Calculated properties

* NbTi₃O₈ (C2/m), +2.4% uniaxial strain along [100]: revPBE (remark: doubtful: the run may have ended in a false, metastable or unconverged electronic or spin state) magnetic moment per atom 0.00 μB per atom
* perovskite yttrium orthochromite, spins ferromagnetic: LDA (VWN)+U magnetic moment per atom 0.60 μB per atom
* MnS2 (R-3m), on the lattice of TaS2: LDA (VWN) magnetic moment per atom 0.97 μB per atom
* HfVO₄ (P4̄m2), at 20 GPa: LDA+U magnetic moment per atom 0.17 μB per atom
* fcc cobalt metal: DFT-LDA magnetic moment per atom 1.55 μB per atom; vs measured: saturation moment per atom 1.7 μB (close-packed cubic)
* V₂Se₃Te, ultrathin sheet: HSE06 hybrid DFT magnetic moment per atom 0.33 μB per atom
* SnV₂S₆, ultrathin sheet, on the lattice of SnPt2S6: DFT (PBEsol) magnetic moment per atom 0.10 μB per atom
* La₂NiSnO₆ (P2₁/c): PBE+U magnetic moment per atom 0.20 μB per atom
* Mn₂CoO₃ (Immm), -2.4% biaxial strain in the (001) plane, other dimensions held: DFT (PBEsol) magnetic moment per atom 1.82 μB per atom
* MnCoSb₂As₂ (Pm): r2SCAN meta-GGA magnetic moment per atom 0.41 μB per atom
* TaMo2ReS8 (P3m1): DFT (PBE) magnetic moment per atom 0.02 μB per atom
* MnCoP (P6̄2m): DFT (PBE) magnetic moment per atom 1.02 μB per atom; vs measured: MnCoP (Pnma): saturation moment per atom 1.01 μB (powder, magnetization)